Calculated properties

We ran hybrid DFT (HSE06) on PdAs2O6 in P-31m and found that its magnetization M is 0.00 Bohr magnetons per atom.
We ran DFT (r2SCAN) on the (110) V5Sb4 surface in I4/m and found that its surface energy per unit area is 0.55 J/m2.
We ran r²SCAN+rVV10 on AgSb in Pmma and found that its calculated band gap is 0.00 eV.
We ran DFT (r2SCAN) on dilute-limit Ir incorporation in alpha-V2C and found that its enthalpy of dissolution per Ir atom is 0.21 eV, its solution enthalpy ΔH_sol of Ir at the solid solubility limit is 1.58 eV and its Ir solute misfit volume ΔV is 0.3 Å^3.
We ran DFT (r2SCAN) on NbGa20Sc11O48 in F222 and found that its ΔHf is -2.65 eV atom⁻¹.
When Heusler LiAg2Sn in Fm-3m is calculated with DFT (r2SCAN), the magnetization M is 0.00 Bohr magnetons per atom.
When the (21-31) NiMn3Zr2 surface in R-3m is calculated with DFT (r2SCAN), the workfunction is 3.61 eV.
When TaMgLaCaO6 in P2_1 is calculated with r²SCAN+rVV10, the ΔHf is -3.46 eV atom⁻¹.
We ran DFT (r2SCAN) on a N interstitial defect in Ga12Pt7Sr2 in P-6 and found that its binding energy (BE) of one additional N atom is -0.42 eV, its ΔV on adding one N atom is 11.2 Å^3 and its change in total magnetic moment of the cell on adding one N atom is 0.00 Bohr magnetons.
We ran DFT (r2SCAN) on the (001) GaZn2Zr surface in P4/mmm (remark: on the ZrGa side of (001), O next to Zr, H to Ga and Zr) and found that its Ea(H2O* dissociation, r2SCAN) is 0.68 eV, its r2SCAN final-state (FS) energy of H2O split into neighbouring adsorbates is -1.56 eV and its H2O dissociation TS energy (r2SCAN) is -0.225 eV.
We ran DFT (r2SCAN) on the (104) Zn4TiZr3 surface in P4/mmm and found that its workfunction is 4.17 eV.
When a neutral Mn vacancy in Mn2Pt5Ga in Pbam is calculated with DFT (r2SCAN), the M_tot(with vacancy) − M_tot(pristine) is 4.64 Bohr magnetons.
We ran r²SCAN+rVV10 on TbCs3F6 in Fm-3m and found that its volumetric mass density is 4.63 g/cm^3 and its signed distance to the hull of all other phases (positive above) is 52 meV/atom.
When Al8PdSc2 in P4/mmm is calculated with DFT-LDA, the volumetric mass density is 3.77 g/cm^3, the signed distance to the hull of all other phases (positive above) is 15 meV/atom and the total DOS at the Fermi energy is 0.31 per eV per atom.
We ran DD-r²SCANH with spin-orbit coupling on Cu2SiS3 in Cc and found that its calculated band gap is 2.36 eV. As measured, it has a band gap of 2.56 eV (powder).
We ran DFT (r2SCAN) on the (2-1-12) Al7Mg2 surface in P-31m and found that its surface energy per unit area is 0.86 J/m2.
We ran r²SCAN+rVV10 on the (11-20) Hg4Se3S surface in P3_221 and found that its surface energy per unit area is 0.36 J/m2.
When the (131) surface of ErCoGe2 in Cmcm is calculated with DFT (r2SCAN) (remark: on (131), next to Co and Er), the r2SCAN final-state (FS) energy of H2 split into neighbouring adsorbates is -0.80 eV.
We ran DFT (r2SCAN) on In4HgAs4Se in R3m and found that its magnetization M is 0.00 Bohr magnetons per atom.
When BiSbO4 in P2_1/c is calculated with hybrid DFT (HSE06), the calculated band gap is 4.12 eV.
We ran r²SCAN+rVV10 on Hf2Te in P4/nmm and found that its pressure coefficient dν/dP of the highest optical mode at Γ is 2.75 cm⁻¹ per GPa, its Gruneisen parameter of the highest-frequency Gamma-point phonon is 0.63, its pressure derivative of the highest Raman-active phonon frequency is 2.75 cm⁻¹ per GPa, its lowest mode Grüneisen parameter among Γ-point phonons above 50 cm⁻¹ is -0.78, its bulk modulus from hydrostatic compression is 39 GPa and its ω_max(Γ) without LO-TO splitting is 168 cm^-1.
We ran r²SCAN+rVV10 on Cs3Bi7Se12 in Cm and found that its ΔHf is -0.72 eV atom⁻¹.
When Nd2ZnPtO6 in P21/c is calculated with hybrid DFT (HSE06) (remark: without spin-orbit coupling), the smallest HSE06 direct gap between the first and second conduction bands near the band edge (up to 5 eV) is 0.00 eV.
We ran DFT (r2SCAN) on Cu2Sn in P63/mmc and found that its magnetization M is 0.00 Bohr magnetons per atom.